DFT results

Ga2TeSe (P-3m1); rev-vdW-DF2; cell volume per atom 27.8 Å3/atom
Cu3HgTe4 (P-43m); r2SCAN; cell volume per atom 24.5 Å3/atom
ordered Mg$_{1.5}$Cd$_{0.5}$Hf$_2$Ni$_3$ (Pm); PET-OMat-S (machine-learned potential); cell volume per atom 16.7 Å3/atom
Cu$_3$MoS$_4$ (P-42m); SevenNet-0 (machine-learned potential); cell volume per atom 19.2 Å3/atom
Ti3Mo4 (I4/mmm), +1.6% biaxial strain in the (001) plane; EAM (force field); cell volume per atom 16.5 Å3/atom
ordered Ca$_2$Mg$_{0.5}$Cd$_{0.5}$PAs (Cm); r2SCAN; cell volume per atom 24.7 Å3/atom
PdPtSi$_2$ (P2$_1$/m), -3% biaxial strain in the (100) plane; MACE-MPA-0 (machine-learned potential); cell volume per atom 14.5 Å3/atom
C$_4$H$_{12}$Ag$_2$N$_4$O$_8$Pt (P2$_1$/c), at 0.5 GPa; HSE06+D3; cell volume per atom 10.3 Å3/atom [observed: C4H12Ag2N4O8Pt (P21/c) at ambient pressure: volume = 10.39 Å³/atom (120 K, diffraction)]
Pb$_3$MgSe$_4$ (P-43m); PBEsol; cell volume per atom 35.5 Å3/atom
ScIr2Cd (Fm-3m); SCAN; cell volume per atom 16.2 Å3/atom
NaNi2In2 (C2/m); PET-OMat-S (machine-learned potential); cell volume per atom 20.3 Å3/atom
Co$_{15}$Fe$_4$Mn (P4/mmm); PET-OMat-S (machine-learned potential); cell volume per atom 11.0 Å3/atom
ordered ScSe$_{0.2}$S$_{0.8}$ (Immm); HSEsol; cell volume per atom 17.5 Å3/atom
plumbic oxide (Fm-3m); PBEsol; cell volume per atom 12.6 Å3/atom [observed: PbO2 (P42/mnm): volume = 13.88 Å³/atom (diffraction)]
AuFeY$_2$ (P4/mmm); r2SCAN (remark: doubtful); cell volume per atom 22.0 Å3/atom
PuAsTe (P4/nmm); PBEsol; cell volume per atom 23.9 Å3/atom